Formula & Symmetry & System & expt. & Method & Volume [Å³/atom] \\
\hline
rhombohedral bismuth triselenide & - & - & volume 28.38 Å³/atom (diffraction) & GFN1-xTB (tight binding) & 25.7 \\
Sn$_{2}$OF$_{2}$ & C2/m, #12 & -1% biaxial strain in the (001) plane & unstrained Sn2OF2 (C2/m): volume 18.87 Å³/atom (diffraction) & LDA & 16.8 \\